First-principles data

| Crystal | Space group | System | Functional | Remark | Result | measured |
|---|---|---|---|---|---|---|
| Ti2MoPtSi4 | Pm | +3% biaxial (001) strain at constant perpendicular cell length | DFT-PBEsol | - | density of states within about 0.2 eV of the Fermi level 0.766 states/eV per atom; energy relative to the unstrained cell 28.05 meV/atom; mean in-plane stress, positive in tension 9.977 GPa | - |
| CoZnIrO4 | P4_122 | - | PBE+U | - | largest spin moment on one atom 2.630 μB | - |
| wurtzite aluminum nitride | P6_3mc | - | DFT (LDA) | - | lattice constant a 3.082 Å; lattice constant c 4.933 Å; density 3.355 g/cm³; mean distance to the nearest neighbour 1.872 Å; shortest distance from Al to its first shell of neighbours 1.872 Å; longest distance from Al to its first shell of neighbours 1.884 Å | a = 3.111, c = 4.978 Å, density 3.26 g/cm³ (wurtzite, 300 K) |
| TaVCSi | R3m | at 10 gigapascals | SCAN | - | density of states within about 0.2 eV of the Fermi level 0.873 states/eV per atom; mean Fermi velocity 3.524 10⁵ m/s | - |
| ScGaN2 | R-3m | - | WC | - | formation energy -1.30 eV per atom | - |
| zinc-blende gallium arsenide | - | +1.5% biaxial (110) strain at constant perpendicular cell length | MACE-MPA-0 (machine-learned potential) | without LO-TO splitting | highest zone-center phonon frequency 238 cm⁻¹ | unstrained GaAs (F-43m): highest zone-centre phonon 268.2 cm⁻¹ (far-infrared ellipsometry) |
| Zn5S4Se | R3m | - | PBE+D3 | - | hole mass (harmonic mean over directions) 0.423 m_e | - |
| Hf2Ti3Ni3Ga | P63/mcm | - | DFT-PBE | - | volume 16.0 Å³ per atom | - |
| ordered ScGa0.5Al0.5O3 | Cm | - | SevenNet-l3i5+D3(BJ) (machine-learned potential) | - | volume 10.8 Å³ per atom | - |
| cubic calcium ruthenium trioxide | Pm-3m | - | DFT-PBEsol | - | density 5.425 g/cm³; mean distance to the nearest neighbour 2.095 Å; lattice constant a 3.869 Å; mean distance from the Ca site to its 12 nearest neighbours 2.736 Å | - |
| ordered PbHf0.5Zr0.5O3 | P4/mmm | - | MACE-MPA-0 (machine-learned potential) | - | formation energy -2.62 eV per atom | - |
| Ba3HfTi2O9 | P4mm | -1% uniaxial strain along [001] | DFT-PBE | - | volume 13.7 Å³ per atom | - |
| ScTiO3 | Pm-3m | at 4 gigapascals | PBE+U | - | density of states within about 0.2 eV of the Fermi level 0.516 states/eV per atom | - |
| WMo2VS8 | Pmm2 | biaxially strained by +4.5% in the (001) plane | PBE+D3(BJ) | - | density of states within about 0.4 eV of the Fermi level 0.253 states/eV per atom; energy relative to the unstrained cell 26.62 meV/atom; mean in-plane stress, positive in tension 5.051 GPa | - |
| La2RuGaO6 | I4/m | - | MACE-MPA-0 (machine-learned potential) | - | volume 12.4 Å³ per atom | - |
| SiS2 | P21/c | - | PBE+D3(BJ) | - | energy relative to the Ibam structure -9.73 meV/atom | - |